Simulation summary

Crystal & Space group & Case & Functional & Remark & Result & measured \\
\hline
MoSi6W2 & C222 & +1.2% biaxial strain parallel to (100) & PET-OMAD-S (machine-learned potential) & - & minimum optical phonon frequency ω_min at the Γ point (imaginary modes negative) 138.7 cm-1 & - \\
MnFe3 & P2/m & +3.38% shear strain between [001] and [010] & AM05 & - & net magnetization 1.78 μB/atom & - \\
Cd4S2SeTe & Cm & -3% biaxial strain parallel to (001) & PBEsol & doubtful: the gap is so narrow that the bands may be inverted & orientationally averaged effective hole mass (harmonic average) 0.180 m0 & - \\
Br5CsSn2 & I4/mcm & - & PBE & - & calculated direct band gap 2.610 eV & band gap 3.3 eV (powder, diffuse reflectance) \\
HfS8Sn3 & R-3m & +1.5% biaxial strain parallel to (0001) & r2SCAN & - & electron effective mass 0.43 m0 & - \\
PbSe & Fm-3m & at the lattice parameters of PbS & MS2 & - & speed of sound (longitudinal, polycrystalline) 3.750 km/s; polycrystalline shear wave velocity 1.976 km/s; Debye temperature (elastic) 221.9 K & unstrained PbSe (Fm-3m): Debye temperature 144 K; unstrained PbSe (NaCl type, Fm-3m): longitudinal speed of sound 3220 m/s, transverse speed of sound 1760 m/s \\
Ni2PdRu2Si10 & R3m & - & PET-OMat-S (machine-learned potential) & - & V/N 14.7 Å3/atom & - \\
PbSi2S & Cm & at 1.5 GPa & r²SCAN+rVV10 & - & density of electronic states g(E) within roughly 0.4 eV on either side of the Fermi level 0.265 states/eV per atom & - \\
cubic perovskite O3PbV & - & - & PBE & - & V/N 11.8 Å3/atom & O3PbV (P4mm): volume 13.49 Å³/atom (293 K, diffraction) \\
ZrMoSi4 & P2 & - & revTPSS & doubtful: it includes the strain energy of another functional's geometry & ΔEf -0.62 eV atom⁻¹ & - \\
HfN6TiZr4 & Pm & - & HSE06 & - & calculated E_gap 0.00 eV & - \\
SnGeO4 & P21/c & +0.5% biaxial strain in the (001) plane & GLLB-SC & - & calculated direct band gap 2.931 eV & - \\
Au3KS2 & C2/m & -2.25% biaxial strain parallel to (001) & PET-MAD-S 1.6+D3(BJ) (machine-learned potential) & doubtful: it relaxed to a cell whose proportions differ from the given one's by over 8% & E_strained − E_unstrained 2.106 meV per atom; mean biaxial stress (tension positive) -0.529 GPa & - \\
Bi3Pt2 & P63/mmc & - & r2SCAN & - & density of electronic states g(E) within roughly 0.2 eV on either side of the Fermi level 0.456 states/eV per atom & - \\
BN & F-43m & +2% biaxial strain parallel to (001) & HSE06@PBE & - & calculated direct band gap 10.09 eV & BN (hexagonal (h-BN), P63/mmc): smallest direct gap 6.4 eV (film, 300 K, photocurrent spectroscopy) \\
GeHf2N8Si2Zr & C2 & +1% [010] uniaxial strain & PBEsol & doubtful: the differences between the cells may be largely numerical noise or rounding & electron effective mass 0.66 m0 & - \\
CdClInS2 & P2/m & - & r2SCAN & doubtful: it includes the strain energy of another functional's geometry & ΔEf -0.76 eV atom⁻¹ & - \\
Al2GaInN4 & P-42m & -0.5% biaxial strain parallel to (001) & PBEsol & - & E_strained − E_unstrained 0.458 meV per atom; mean biaxial stress (tension positive) -1.171 GPa & - \\
Ir & - & - & r2SCAN & - & density of electronic states g(E) within roughly 0.2 eV on either side of the Fermi level 0.894 states/eV per atom; average electron speed at the Fermi level 8.036 10⁵ m/s; Tm 2316 K & melting point 2713 K (Pirani technique) \\
hexagonal Rb3Sb & P63/mmc & - & GLLB-SC & - & electron effective mass 0.25 m0 & - \\
Ge2PbTe3 & P-3m1 & - & PBE & - & K0 45 GPa & - \\
HfO8Si2Zr & C222 & - & HSE06 & - & calculated E_gap 5.31 eV & - \\
BaC2F2O6Pb2 & R-3m & -2.25% biaxial strain parallel to (10-10) & rev-vdW-DF2 & - & length of lattice vector a 5.245 Å; lattice parameter c 22.71 Å; ρ_calc 6.676 g cm⁻³; average nearest-neighbor distance ⟨dNN⟩ 1.707 Å; shortest C–neighbor distance in the first coordination shell 1.296 Å; longest C bond length in the first coordination shell 1.302 Å & unstrained BaC2F2O6Pb2 (R-3m): a = 5.186, c = 23.488 Å (293 K, diffraction) \\
HfPtS4 & P2/m & - & rev-vdW-DF2 & - & orientationally averaged effective hole mass (harmonic average) 0.572 m0 & - \\
SnTi2Zn & Pmmm & pressure: 3 GPa & PBEsol & - & calculated E_gap 0.00 eV & - \\
Na2Ga2Se3Te & P3m1 & on the lattice of In2Ga2Se3Te & PBE+D3 & - & calculated E_gap 0.00 eV & - \\
TaNb3N4 & P-6m2 & +1.5% uniaxial strain along [0001] & optB86b-vdW & - & V/N 11.1 Å3/atom & - \\
La2VO5 & I4/m & - & PBE+U & - & net magnetization 0.00 μB/atom & - \\
In2SSe & P-6m2 & - & r²SCAN+D4 & doubtful: it includes the strain energy of another functional's geometry & ΔEf -0.70 eV atom⁻¹ & - \\
AlAs2Ga2P & P3m1 & - & r2SCAN & - & calculated E_gap 1.55 eV & - \\
O6PtSr2Te & I4/m & - & PBE & - & length of lattice vector a 5.760 Å; lattice parameter c 8.371 Å; ρ_calc 7.103 g cm⁻³; average nearest-neighbor distance ⟨dNN⟩ 2.186 Å & - \\
Hf2N3Zr2 & R3m & -0.8% biaxial strain parallel to (0001) & r²SCAN+rVV10 & - & density of electronic states g(E) within roughly 0.2 eV on either side of the Fermi level 0.631 states/eV per atom & - \\